Calculated properties

We ran LDA on rhombohedral Ge2Bi2Te5 (space group R3m) and found that its volume is 30.3 Å³ per atom.
We ran PBE on Hf4SiC (space group Imma) and found that its volume is 19.2 Å³ per atom.
We ran LDA on trigonal PbGeCO (space group P3m1) and found that its volume is 15.4 Å³ per atom.
We ran PBE on trigonal ordered ZnS0.5Se0.5 (space group P3m1) and found that its volume is 21.9 Å³ per atom.
When LiVF5 (space group C2/c) (no spin) is calculated with PBEsol (remark: doubtful), the volume is 12.6 Å³ per atom.
We ran r2SCAN on CsCl-type CuZr and found that its volume is 17.4 Å³ per atom.
When V2CoNiSi8 (space group R3m) (-1% biaxial strain in the (0001) plane) is calculated with PBE, the volume is 13.9 Å³ per atom.
We ran GFN1-xTB (tight binding) on monoclinic ScIn3Ga2N6 (space group Cm) and found that its volume is 13.2 Å³ per atom.
When orthorhombic ordered AlP0.5As0.25Sb0.25 (space group Pmm2) (+2% uniaxial strain along [010]) is calculated with GFN1-xTB (tight binding), the volume is 22.4 Å³ per atom.
When trigonal GeBi4Te7 (space group P-3m1) is calculated with rev-vdW-DF2, the volume is 33.3 Å³ per atom.
Measurements on GaS (P63/mmc) find a volume of 21.57 Å³/atom (diffraction). When beta-GaS (space group P6_3/mmc) (started as P63/mmc) is calculated with PBE+D3(BJ), the volume is 21.5 Å³ per atom.
We ran PBEsol on tetragonal ordered Nb0.5Ta0.5W (space group P4mm) and found that its volume is 16.5 Å³ per atom.